First-principles data

Rb2AgInF6 (rubidium silver indium fluoride) in Fm-3m / r2SCAN (remark: doubtful) / reciprocal of the direction-averaged inverse hole effective mass 2.048 m0
InGa2As3 (indium gallium arsenide) in P3m1, +0.8% isotropic strain within the (10-10) plane / PBEsol+D4 / calculated band gap 0.00 eV
cubic zirconium(IV) oxide in Fm-3m / LDA / cell volume per atom 10.6 Å^3/atom; vs experiment: volume 10.99 Å³/atom (diffraction)
ScAlP2 (scandium aluminum phosphide) in P3m1, P = 2 GPa / HSE06 / calculated band gap 2.49 eV
Zr5TiN6 (zirconium titanium nitride) in Pmmm, -3% isotropic strain within the (001) plane / PET-OMat-S (machine-learned potential) / strain energy Es 31.50 meV per atom / average in-plane normal stress (+ tensile, − compressive) -15.12 GPa
PbHgSe2 (lead mercury selenide), freestanding sheet / PBEsol / calculated Eg^dir 0.388 eV
CNTaTi in R3m / SevenNet-0 (machine-learned potential) / formation energy from the elements -1.16 eV atom⁻¹
C7Si4Sn in P-6 / PBE+D3(BJ) / cell volume per atom 13.2 Å^3/atom
Cr2AlTaSe6 in R3 / PBEsol / formation energy from the elements -0.58 eV atom⁻¹
Ni6GaAl intermetallic in P4/mmm / WC / total magnetic moment per atom 0.16 μ_B/atom
RbPb2AsBr2 in P-6m2 / rev-vdW-DF2 / Voigt–Reuss–Hill shear modulus 12.43 GPa / aggregate Young's modulus Y (VRH) 32.43 GPa / C11 37.65 GPa / C12 22.41 GPa / C13 19.09 GPa
GaNaP2S7 in C2 / PBE / average distance from the Ga site to its 6 nearest neighbors 2.499 Å
face-centered cubic titanium / PBE / cell volume per atom 17.5 Å^3/atom; vs experiment: Ti (P63/mmc): volume 17.66 Å³/atom (diffraction)
BrMoTe4, freestanding sheet, -1% in-plane uniaxial strain perpendicular to the shortest lattice vector / r2SCAN / lowest optical phonon frequency at Γ (imaginary shown as negative) 18.31 1/cm
Fe2Pt2Pd3 in I4/mmm / AM05 / total magnetic moment per atom 0.99 μ_B/atom
HfPtS4 (hafnium platinum sulfide) in P2/m, +3% isotropic strain within the (100) plane / rVV10 / strain energy Es 15.53 meV per atom / average in-plane normal stress (+ tensile, − compressive) 3.949 GPa
YScAl2O6 (yttrium scandium aluminum oxide) in P-3m1, +1% isotropic strain within the (10-10) plane / PET-OMat-S (machine-learned potential) / strain energy Es 2.016 meV per atom / average in-plane normal stress (+ tensile, − compressive) 2.829 GPa
N2P2Si3 in Pm / MACE-MPA-0 (machine-learned potential) / formation energy from the elements -0.33 eV atom⁻¹
HfZr2O6 (hafnium zirconium oxide) in C2 / PBEsol / formation energy from the elements -3.22 eV atom⁻¹
L21 HfRu2Sn / AM05 / calculated band gap 0.00 eV
HfZrNiSi2 (hafnium zirconium nickel silicide) in I-4m2 / SevenNet-l3i5 (machine-learned potential) / lowest optical phonon frequency at Γ (imaginary shown as negative) -105.5 1/cm
Al3BGa2N6 in P31m / revPBE / reciprocal of the direction-averaged inverse hole effective mass 0.592 m0
KNbO3 in Pm-3m / PBEsol / lowest optical phonon frequency at Γ (imaginary shown as negative) -191.8 1/cm / mean clamped-ion dielectric constant 6.493 / long-wavelength index of refraction (isotropic average) 2.548 / birefringence (ne − no) 0.000; vs experiment: electronic permittivity 4.69; KNbO3 (Amm2): refractive index 2.3, size of the birefringence 0.1478 (single crystal)
SnSiO4 in Cc, +2.4% uniaxial strain along [010] / PBEsol / strain energy Es 0.417 meV per atom / longitudinal stress in uniaxial tension (+) or compression (−) 0.710 GPa